First-principles data

orthorhombic Pr₄Ga₃Ge in Pmm2 by r²SCAN => average volume per atom 26.7 Å³/atom
eta′-Cu₆Sn₅ by r²SCAN => average volume per atom 17.7 Å³/atom; vs experiment: volume = 17.78 Å³/atom (diffraction)
rhombohedral Pb₂TeS in R3̄m by r²SCAN+rVV10 => average volume per atom 30.0 Å³/atom
trigonal PdAg₂ in P3̄m1 by revTPSS => average volume per atom 15.8 Å³/atom
orthorhombic Y₃Sc₂Rh₃ in Cmcm by r²SCAN => average volume per atom 22.1 Å³/atom
SrLaMnSbO6 in Pc by HSE06 => average volume per atom 13.2 Å³/atom
orthorhombic P₂O₃F₄ in Pcca by HSE06+D3 => average volume per atom 14.2 Å³/atom
Lu3AlO6 in R-3 by r²SCAN => average volume per atom 12.4 Å³/atom
orthorhombic Mg(NH₃)₂Cl₂ in Imma by r²SCAN+rVV10 => average volume per atom 11.0 Å³/atom
tetragonal Cs₃ScF₆ in P4/mnc by r²SCAN+rVV10 => average volume per atom 21.4 Å³/atom
413 MAX phase AlTi₄N₃ by r²SCAN => average volume per atom 11.2 Å³/atom; vs experiment: volume = 11.33 Å³/atom (diffraction)
painite (CaAl₉ZrO₁₅(BO₃)) by r²SCAN => average volume per atom 9.3 Å³/atom; vs experiment: CaAl9ZrO15(BO3) (P63): volume = 9.29 Å³/atom (diffraction)
hexagonal ScCuSi in P6̄2m by r²SCAN => average volume per atom 15.4 Å³/atom
LaCr4Al8 in I4/mmm by r²SCAN => average volume per atom 16.9 Å³/atom
SrCaYRuO6 in P21 by r²SCAN => average volume per atom 13.2 Å³/atom
orthorhombic CsLiLa₂S₄ in Cmcm by r²SCAN+rVV10 => average volume per atom 27.8 Å³/atom